DFT results

When Mg3HgSTe3 (P3m1) is calculated with PBEsol, the effective mass of electrons is 0.09 m_e. We ran SevenNet-l3i5+D3(BJ) (machine-learned potential) on S1 Te1 W1 (P63mc, hexagonal) (ordering with P3m1 symmetry, 40% of pairs unlike) and found that its volume is 20.7 A^3/atom. When ordered Ga0.5Al0.5N (P3m1, trigonal) is calculated with LDA, the elastic Debye temperature θ_D is 742.0 K. We ran r2SCAN on La1 O6 Sc2 Y1 (P-3m1, trigonal) ((0001) biaxial strain, ε = -0.5%) and found that its a-axis lattice constant is 3.647 Å, its c-axis length is 12.38 Å, its ρ_calc is 4.817 g/cm3, its average nearest-neighbor distance is 2.118 Å, its shortest bond length from Y to its first coordination sphere is 2.315 Å and its longest Y–neighbour distance in the first coordination sphere is 2.315 Å. When Co1 Ni1 Pt2 V4 (Pm, monoclinic) is calculated with PBE, the DOS within ~0.2 eV of E_F is 0.970 states/eV per atom, the spin polarization P close to the Fermi level is 11.63 % and the maximum local spin moment is 0.912 Bohr magnetons. We ran HSE06@PBE on Hf1 O6 Sn1 Zr1 (P3m1, trigonal) (P = 5 GPa) and found that its calculated energy band gap is 4.09 eV. We ran r2SCAN+rVV10 on Mo1 Si6 W2 (C222, orthorhombic) (-1% uniaxial deformation along [001]) and found that its energy relative to the unstrained structure is 1.618 meV atom⁻¹ and its uniaxial stress σ (positive in tension) is -3.958 GPa. We ran PBE on alpha-Zn3P2 (P42/nmc) (-0.8% uniaxial strain along [100]) and found that its volume is 18.7 A^3/atom. Experimentally, unstrained Zn3P2 (P42/nmc) has a volume of 18.59 Å³/atom (diffraction). We ran r2SCAN on N6 Ta1 W5 (Pm, monoclinic) (biaxially strained by +1.6% in the (001) plane, cell otherwise fixed) and found that its average nearest-neighbor distance is 2.194 Å, its shortest bond length from W to its first coordination sphere is 2.173 Å and its longest W–neighbour distance in the first coordination sphere is 2.294 Å. When K1 Na1 O1 (F-43m, cubic) is calculated with WC (remark: doubtful), the harmonic average of the effective mass of holes over crystal directions is 4.051 m_e. When ordered Ga0.125Al0.875P (Pm, monoclinic) (+1% uniaxial deformation along [010]) is calculated with HSE06, the calculated energy band gap is 2.45 eV. We ran r2SCAN on Ba2 O6 Sn1 Ti1 (P4/mmm, tetragonal) ((110) biaxial strain, ε = -2%) and found that its strain along the (110) plane normal is 1.456 %. We ran PET-MAD-S 1.6 (machine-learned potential) on Ga1 N4 Sc1 Y2 (P2/m, monoclinic) (remark: without LO-TO splitting) and found that its highest Γ-point phonon frequency is 624 1/cm. When CaZnO2 (R3m) is calculated with MACE-MPA-0 (machine-learned potential), the E_f is -2.17 eV per atom. When Ca1 Nb2 O6 Sr1 (P4/mmm, tetragonal) is calculated with PBEsol, the E_f is -2.87 eV per atom. We ran PET-MAD-S 1.6+D3(BJ) (machine-learned potential) on Al1 N3 Sc2 (P-3m1, trigonal) and found that its compression modulus is 222 GPa. We ran PET-MAD-S 1.6 (machine-learned potential) on K2 O6 Ta1 V1 (P4/mmm, tetragonal) and found that its volume is 11.9 A^3/atom. When MgAl2HfO6 (P4/mmm) is calculated with PBEsol, the calculated energy band gap is 2.20 eV. When Al1 Cu1 Ni6 (P4/mmm, tetragonal) is calculated with MACE-MPA-0 (machine-learned potential), the E_f is -0.19 eV per atom. When Au1 Ni1 (R-3m, rhombohedral) ((0001) biaxial strain, ε = -3%) is calculated with revPBE, the DOS within ~0.2 eV of E_F is 1.194 states/eV per atom, the average v_F is 3.064 10⁵ m/s, the spin polarization P close to the Fermi level is -65.92 % and the maximum local spin moment is 0.456 Bohr magnetons. When Ag1 Co2 (I4/mcm, tetragonal) is calculated with PW91, the magnetization M is 1.14 μB per atom. When Tl3Br2I (P-6m2) is calculated with PBEsol (remark: without LO-TO splitting), the highest Γ-point phonon frequency is 109 1/cm. We ran PBEsol on ordered SnS0.5Te0.5 (R-3m, rhombohedral) and found that its volume is 27.1 A^3/atom. When Au1 Fe1 (R-3m, rhombohedral) is calculated with PBEsol, the magnetization M is 1.44 μB per atom. We ran r2SCAN on Nb3 Ru5 Ta1 Ti1 (Pm, monoclinic) and found that its E_f is -0.44 eV per atom. We ran rev-vdW-DF2 on As2 K2 Ti1 (Ibam, orthorhombic) and found that its effective mass of electrons is 1.76 m_e. We ran SCAN on a 2D sheet of ordered W0.5Mo0.5Te2 and found that its electron affinity is 3.72 eV. We ran MEAM (force field) on Co1 Mn2 Ni5 (Pmmm, orthorhombic) and found that its Voigt–Reuss–Hill shear modulus is 73.00 GPa, its aggregate Young's modulus Y (VRH) is 192.8 GPa, its ν_VRH is 0.320, its longitudinal wave velocity of the polycrystalline aggregate is 5.695 km s⁻¹, its polycrystalline transverse sound velocity is 2.929 km s⁻¹ and its elastic Debye temperature θ_D is 435.5 K. We ran PBE on Cr1 Si2 (P6422, hexagonal) (P = 4.5 GPa) and found that its a-axis lattice constant is 4.371 Å, its c-axis length is 6.319 Å, its ρ_calc is 5.153 g/cm3, its average nearest-neighbor distance is 2.455 Å, its shortest bond length from Cr to its first coordination sphere is 2.456 Å and its longest Cr–neighbour distance in the first coordination sphere is 2.527 Å. Experiment gives Cr1 Si2 (P6222) at ambient pressure a density of 5 g/cm³ (300 K). Experiment gives Cr1 Si2 (γ hP9, P6222) at ambient pressure a = 4.42 Å. We ran PBEsol on Ge1 Hf2 Si3 Zr2 (Pm, monoclinic) ((001) biaxial strain, ε = -2.4%) and found that its DOS within ~0.2 eV of E_F is 0.266 states/eV per atom, its energy relative to the unstrained structure is 17.21 meV atom⁻¹ and its mean in-plane normal stress in the tension-positive convention is -6.878 GPa. When Al1 Cd1 Ga1 Se4 (I-4, tetragonal) is calculated with r2SCAN, the lowest optical-branch frequency at the BZ center (negative for an imaginary mode) is 64.78 1/cm, the relative permittivity ε_r (electronic contribution, averaged over directions) is 5.971, the polarization-averaged long-wavelength refractive index is 2.444 and the refractive index difference n_e − n_o is 0.005. When Nb1 O8 V2 W1 (Cmmm, orthorhombic) is calculated with PET-OMat-S (machine-learned potential) (remark: doubtful: it relaxed to a cell whose proportions differ from the given one's by over 8%), the Voigt–Reuss–Hill shear modulus is 62.90 GPa and the aggregate Young's modulus Y (VRH) is 170.9 GPa.